When Cd3Hg2ZnSe6 (space group P3m1) is calculated with PBEsol, the bulk modulus is 53 GPa.
When Ba2FeTaO6 (space group P4/mmm) (on the lattice of Sr2FeTaO6) is calculated with mBEEF (remark: doubtful: the k-mesh, or the interpolation on it, may be too coarse), the largest spin moment on one atom is 3.988 μB.
We ran r2SCAN on Tl<sub>3</sub>AsO<sub>4</sub> (space group P-43n, #218) and found that its volume is 20.0 Å³/atom.
When ZnAl2SnN4 (space group Pm) is calculated with PBEsol+SOC, the calculated band gap is 0.80 eV.
When Ag<sub>2</sub>CuIn<sub>4</sub> (space group C2/m, #12) is calculated with PET-OMat-S (machine-learned potential) (remark: without LO-TO splitting), the top optical phonon is 173 cm-1.
When TaNi<sub>3</sub>AlGa (space group P4mm, #99) is calculated with RPA@r2SCAN (remark: doubtful: it includes the strain energy of another functional's geometry), the energy of formation is -0.40 eV/atom.
When InBiS<sub>2</sub> (space group C2/m, #12) (under 6 GPa) is calculated with PBEsol, the density of states within about 0.2 eV of the Fermi level is 0.125 states/eV per atom.
We ran LDA on RhGe2 (space group Fm-3m) and found that its lowest optical phonon at the zone centre (negative if imaginary) is 177.9 cm⁻¹.
We ran r2SCAN on MnCoNbSi2 (space group I-4m2) (remark: not the ground state) and found that its density of states within about 0.2 eV of the Fermi level is 0.528 states/eV per atom, its spin polarisation near the Fermi level is -24.56 % and its largest spin moment on one atom is 3.098 μB.
When AuAg (space group P2<sub>1</sub>/m, #11) is calculated with HSEsol, the calculated band gap is 0.00 eV.
When Fe<sub>2</sub>TeS<sub>6</sub> (space group P4<sub>2</sub>/mnm, #136) is calculated with rSCAN, the density of states within about 0.4 eV of the Fermi level is 0.441 states/eV per atom, the spin polarisation near the Fermi level is 10.84 % and the largest spin moment on one atom is 2.750 μB.
When P<sub>2</sub>O<sub>5</sub> (space group P6<sub>3</sub>/mmc, #194) is calculated with PBEsol+D3(BJ), the mean electron mass is 0.55 m_e.
When MoIr3Si5 (space group P3m1) is calculated with r2SCAN, the elastic constant C33 is 346.4 GPa, the elastic constant C44 is 53.30 GPa, the Poisson's ratio (Hill average) is 0.370, the longitudinal speed of sound in a polycrystal is 5.532 km/s, the transverse speed of sound in a polycrystal is 2.512 km/s and the elastic Debye temperature is 336.6 K.
When Ti<sub>3</sub>S<sub>4</sub>Te<sub>2</sub> (space group P-3m1, #164) is calculated with sX-LDA, the calculated band gap is 0.00 eV.
We ran r2SCAN on Fe<sub>5</sub>Ge<sub>2</sub> (space group Ibam, #72) (-1% equibiaxial strain in (001)) (remark: doubtful: it relaxed to a cell whose proportions differ from the given one's by over 8%) and found that its volume is 12.6 Å³/atom.
We ran MS0 on Zr3NbAl2C2 (space group P-6m2) and found that its density of states within about 0.4 eV of the Fermi level is 0.367 states/eV per atom.
We ran vdW-DF-C09 on Co<sub>2</sub>CrGaO<sub>6</sub> (space group R3, #146) and found that its net moment is 0.30 μB/atom.
We ran r2SCAN on CdHg<sub>3</sub>Mg<sub>4</sub>S<sub>2</sub>Se<sub>6</sub> (space group Cm, #8) (uniaxial strain ε = -2% along [010]) and found that its volume is 26.8 Å³/atom.
When In<sub>2</sub>Ga<sub>3</sub>P<sub>4</sub>As (space group Cm, #8) (uniaxial strain ε = -2% along [100]) is calculated with r2SCAN, the volume is 22.5 Å³/atom.
When C4H6O2 (space group Fdd2) is calculated with r2SCAN+D3(BJ), the volume is 9.0 Å³/atom.
We ran PBEsol on Ti<sub>3</sub>Mo<sub>2</sub>C<sub>2</sub>N<sub>3</sub> (space group R3m, #160) (under 8 GPa) and found that its calculated band gap is 0.00 eV.
We ran rVV10 on C<sub>8</sub>H<sub>7</sub>BrO<sub>2</sub> (space group P-1, #2) (under 4 GPa) and found that its volume is 8.8 Å³/atom. When C8H7BrO2 (P-1) at ambient pressure is measured, the volume is 10.70 Å³/atom (173 K, diffraction).
We ran HSE06 on SnTeSe (space group P-3m1) and found that its calculated band gap is 0.00 eV.
We ran LDA on omega-Mo and found that its calculated band gap is 0.00 eV. When Mo (phase not stated) is measured, the band gap is 0 eV (a metal, no gap).